First-principles data

Crystal & Symmetry & System & Theory & Remark & Highest Γ-point phonon frequency [cm^-1] & experiment \\
\hline
B2 RuSi & - & -3% strain applied along the [110] axis & PBEsol & without LO-TO splitting & 304 & - \\
Ca2ScTaO6 & I4/m & - & MACE-MPA-0 (machine-learned potential) & without LO-TO splitting & 821 & - \\
trigonal Li$_{2}$F & P-3m1 & - & PBE+SOC & without LO-TO splitting & 541 & - \\
Ti2ZrMoC4 & C2/m & - & MACE-MPA-0 (machine-learned potential) & without LO-TO splitting & 682 & - \\
orthorhombic Fe$_{3}$CoNi$_{8}$ & Pmmm & - & EAM (force field) & without LO-TO splitting & 311 & - \\
MoSeTe & - & isolated sheet, biaxially strained in plane by +1.2% & LDA & without LO-TO splitting & 321 & - \\
YAlO3 & R-3c & +2.25% biaxial strain in the (0001) plane & r²SCAN & without LO-TO splitting & 741 & - \\
tetragonal ordered Cd$_{0.5}$Hg$_{0.5}$S & P-4m2 & (001) plane strained biaxially by -0.75% & Stillinger-Weber (force field) & without LO-TO splitting & 369 & - \\
rocksalt InN & Fm-3m & lattice parameters set to HfN values & optB88-vdW & without LO-TO splitting & 378 & InN (F-43m): highest zone-centre phonon = 457 cm⁻¹ (film, Raman scattering) \\
tetragonal InAuO & P4/mmm & - & PBE & without LO-TO splitting & 241 & - \\
tetragonal HfV$_{2}$Nb$_{2}$N$_{5}$ & I4mm & - & SevenNet-l3i5 (machine-learned potential) & without LO-TO splitting & 651 & - \\
rhombohedral ordered Hf$_{0.4}$Ti$_{0.6}$O$_{2}$ & R-3m & - & SevenNet-l3i5 (machine-learned potential) & without LO-TO splitting & 649 & - \\